[HSE06] LaCoGe2, (001) film, about 8 Å thick, with Ni for the outermost Co: work function = 3.96 eV
[SOGGA] MnP-type palladium monogermanide (110) surface, 7.6 Å film (remark: doubtful): near-Fermi-level density of states (DOS, window half-width ≈ 0.2 eV) = 0.438 states/eV per atom
[PBEsol] NiIrSrSb2 (100) surface (P4/nmm, no. 129), 13.6 Å film: work function = 4.03 eV
[SOGGA11] Mo2W3Ta3 (Amm2, no. 38), Ta-site Ti (TiTa) (next to 2 Mo, 2 Ta and 4 W), 1 in 12: near-Fermi-level density of states (DOS, window half-width ≈ 0.4 eV) = 0.639 states/eV per atom
[r2SCAN+rVV10] CoRuSc4 (I422, no. 97): near-Fermi-level density of states (DOS, window half-width ≈ 0.2 eV) = 0.916 states/eV per atom
[PBEsol] PuAl2 (Fd-3m), neutral Pu vacancy, 24-atom cell, Pu-rich (remark: doubtful): formation energy E_f = 3.01 eV
[HSE12s+SOC] Hf2VC3 (I4/mmm): theoretical band gap = 0.00 eV
[LDA] gallium(III) sulfide (Ga2S3) (I4_1md, no. 109), Ga-site Ge (GeGa), 1 in 16 (remark: doubtful: it includes the strain energy of another functional's geometry): substitution energy = 1.94 eV
[r²SCAN] gallium antimonide (GaSb), Ga-site vanadium, 1 in 16: net magnetic moment of the simulation cell (spin only) = 2 Bohr magnetons, maximum spin magnetic moment on a single atom = 2.137 Bohr magnetons
[r2SCAN+D3(BJ)] Nb3SBr7 (P3m1, no. 156), two-dimensional (2D) nanosheet, 2 layers (remark: doubtful): E_vac − E_CBM = 6.01 eV
[PBEsol] AlRu5Ti4 (101) surface (P4/mmm, no. 123), 11.9 Å film: near-Fermi-level density of states (DOS, window half-width ≈ 0.2 eV) = 0.423 states/eV per atom
[PET-OMat-S (machine-learned potential)] YV2Al4 (I4/mmm), (101) surface, 4.1 Å film: surface energy = 1.59 J m⁻²
[PET-OMat-S (machine-learned potential)] Cu7Ag2 (Immm, no. 71): lowest optical-branch frequency at the BZ center (negative for an imaginary mode) = 57.86 cm⁻¹
[HLE17] MgCaS2O8 (P-3m1, no. 164), Mg-site Au (AuMg), 1 in 6: net magnetic moment of the simulation cell (spin only) = 1 Bohr magnetons, maximum spin magnetic moment on a single atom = 0.491 Bohr magnetons
[PBEsol] full-Heusler SnNi2Hf (Fm-3m, no. 225): V/N = 14.9 A^3/atom; vs lab value: volume 15.19 Å³/atom (diffraction)
[r²SCAN] BaMnPF (P4/nmm), (100) surface, 7.9 Å film: theoretical band gap = 0.00 eV